DFT results

zinc-blende MnTe / HSE / calculated band-gap energy: 2.79 eV; vs expt.: MnTe (zincblende, F-43m): band gap 3.18 eV (film, 10 K)
CaH2 (Fm-3m), temperature: 300 / r²SCAN / phonon thermal conductivity κ_ph in the direction where it is highest, from the Boltzmann equation with r2SCAN at 300 K: 22.16 W/(m·K) / direction-averaged phonon thermal conductivity of the isotopically pure crystal at 300 K from the Boltzmann transport equation with r2SCAN: 23.42 W/(m·K) / Γ_4ph/Γ_total of heat-carrying phonons at 300 K (r2SCAN, BTE): 4 % / cutoff MFP giving half of the total lattice thermal conductivity at 300 K by the BTE with the r2SCAN meta-GGA: 36.1 nm / lattice thermal conductivity along the a axis at 300 K from the Boltzmann transport equation with r2SCAN: 22.16 W/(m·K) / phonon thermal conductivity along b at 300 K from r²SCAN Boltzmann transport calculations: 22.16 W/(m·K)
RbWO₂F₂ (P4/mmm, #123) / r²SCAN+rVV10 / calculated band-gap energy: 0.00 eV
Ag₂HgI₄ (P2₁, #4) / r²SCAN / V/N: 38.9 Å^3/atom; vs expt.: Ag2HgI4 (I-4): volume 36.01 Å³/atom (diffraction)